{"compound": "hexagonal ScRhGe", "space_group": "P-62m, #189", "system": "-0.8% uniaxial strain along [11-20]", "method": "DFT (r2SCAN)", "mean transverse strain [%]": 0.244}
{"compound": "Ta2Mo4C3", "space_group": "Cm", "method": "PET-OMat-S (machine-learned potential)", "volume [Å³/atom]": 13}
{"compound": "tetragonal FePd8", "space_group": "I4/mmm, #139", "system": "on the lattice of FeCo8", "method": "SOGGA", "magnetic moment [μB/atom]": 0.5}
{"compound": "tetragonal Ni2BiCuIn8", "space_group": "P422, #89", "method": "rVV10", "density of states within about 0.4 eV of the Fermi level [states/eV per atom]": 0.472}
{"compound": "rhombohedral Co3Sn4", "space_group": "R-3m, #166", "method": "DFT (r2SCAN)", "remark": "without LO-TO splitting", "highest zone-center phonon [cm-1]": 196}
{"compound": "orthorhombic Mn3Al2Si", "space_group": "Cmmm, #65", "method": "DFT-PBEsol", "bulk modulus [GPa]": 164}
{"compound": "tetragonal TiFePd2", "space_group": "I4/mmm, #139", "method": "WC", "remark": "doubtful", "volume [Å³/atom]": 14}
{"compound": "tetragonal Rb2TlAlCl6", "space_group": "P4/mmm, #123", "method": "DFT (r2SCAN)", "density [g/cm³]": 3.213, "mean distance to the nearest neighbour [Å]": 2.735, "lattice constant a [Å]": 5.523, "lattice constant c [Å]": 10.42, "mean distance from the Al site to its 2 nearest neighbours [Å]": 2.123}
{"compound": "triclinic ordered CuTe0.25Se0.25S1.5", "space_group": "P1, #1", "method": "DFT (r2SCAN)", "density [g/cm³]": 4.624, "mean distance to the nearest neighbour [Å]": 2.279, "lattice constant a [Å]": 6.272, "lattice constant b [Å]": 6.275, "lattice constant c [Å]": 7.195, "mean distance from the Cu site to its 4 nearest neighbours [Å]": 2.321}
{"compound": "KBaP", "space_group": "F-43m", "system": "+2.4% biaxial strain in the (110) plane", "method": "DFT (LDA)", "hole mass (harmonic mean over directions) [m_e]": 1.092, "energy relative to the unstrained cell [meV/atom]": 5.734, "mean in-plane stress, positive in tension [GPa]": 1.113}
{"compound": "Cs3NbO8", "space_group": "I-42m", "system": "on the lattice of Rb3NbO8", "method": "hybrid DFT (HSE06)", "bulk modulus [GPa]": 52}
{"compound": "SrZnBiF", "space_group": "P4/nmm", "system": "+1.5% biaxial strain in the (001) plane, other dimensions held", "method": "r2SCAN+SOC", "energy relative to the unstrained cell [meV/atom]": 3.676, "mean in-plane stress, positive in tension [GPa]": 1.660}
{"compound": "AuZn5", "space_group": "F-43m", "method": "DFT (LDA)", "remark": "doubtful", "extinction coefficient at 589 nm": 5.980}
{"compound": "tetragonal FePt4PdAs", "space_group": "P4/mmm, #123", "method": "DFT-PBEsol", "density [g/cm³]": 15.81, "mean distance to the nearest neighbour [Å]": 2.581, "lattice constant a [Å]": 3.915, "lattice constant c [Å]": 6.972, "mean distance from the As site to its 8 nearest neighbours [Å]": 2.525}
{"compound": "monoclinic AgCu3Se2", "space_group": "C2/m, #12", "method": "DFT (LDA)", "calculated band gap [eV]": 0.0}
{"compound": "RbBaAs", "space_group": "P-62m", "method": "SevenNet-0 (machine-learned potential)", "elastic constant C11 [GPa]": 20.90, "elastic constant C12 [GPa]": 22.95, "elastic constant C13 [GPa]": 12.63, "elastic constant C33 [GPa]": 45.90, "elastic constant C44 [GPa]": 7.32}
{"compound": "tetragonal Ba7Bi3N2", "space_group": "I4/mmm, #139", "method": "DFT (r2SCAN)", "lattice constant a [Å]": 5.422, "lattice constant c [Å]": 29.64, "density [g/cm³]": 6.161, "mean distance to the nearest neighbour [Å]": 3.020}
{"compound": "rhombohedral InGaS3", "space_group": "R3m, #160", "method": "rev-vdW-DF2", "calculated smallest direct gap [eV]": 0.603, "experiment": "InGaS3 (P61): band gap 2.73 eV (imaging spectroscopic ellipsometry)"}
{"compound": "Ru5Rh", "space_group": "C2/m", "method": "hybrid DFT (HSE06)", "calculated band gap [eV]": 0.0}
{"compound": "tetragonal BaBiSe2F", "space_group": "P4/nmm, #129", "system": "+1.5% uniaxial strain along [110], other dimensions held", "method": "DFT-PBEsol", "electron effective mass [m_e]": 0.14}
{"compound": "rhombohedral HgBiAsSe", "space_group": "R3m, #160", "method": "PET-OMAD-S (machine-learned potential)", "volume [Å³/atom]": 32}
{"compound": "trigonal InGaNSb", "space_group": "P3m1, #156", "method": "hybrid DFT (HSE06)", "density of states within about 0.2 eV of the Fermi level [states/eV per atom]": 0.216}
{"compound": "MgCdRh8Zn4Si2", "space_group": "I4/mmm", "system": "+1.5% shear strain between [001] and [100]", "method": "DFT-PBEsol", "density of states within about 0.4 eV of the Fermi level [states/eV per atom]": 0.345, "energy relative to the unstrained cell [meV/atom]": 1.014, "shear stress [GPa]": 1.611}
{"compound": "trigonal VSn3S4Te4", "space_group": "P3m1, #156", "method": "hybrid DFT (HSE06)", "density of states within about 0.4 eV of the Fermi level [states/eV per atom]": 0.244, "spin polarisation near the Fermi level [%]": 13.50, "largest spin moment on one atom [μB]": 1.957}